Sr3Al2O6 [I4/mmm] by PBEsol+D3(BJ) => hole mass (harmonic mean over directions) 1.046 m_e
CaCr2In4 [I4/mmm, no. 139] by PBEsol (remark: not the ground state) => bulk modulus 59 GPa
Na2CuSnCl6 [R3], at 0.5 GPa by PBEsol => density of states within about 0.2 eV of the Fermi level 0.186 states/eV per atom
LaGaO3 [Imma, no. 74] by PET-OMat-S (machine-learned potential) => bulk modulus 158 GPa [expt.: LaGaO3 (Pnma): bulk modulus 172 GPa (isothermal equation of state from diffraction to 2.2 GPa)]